formula; symmetry; experimental value; theory; volume [Å3/atom]
Pb2Si2GeC3; Fmm2; -; DFT (PBEsol); 17
Ru; -; volume = 13.57 Å³/atom (diffraction); DFT-LDA; 13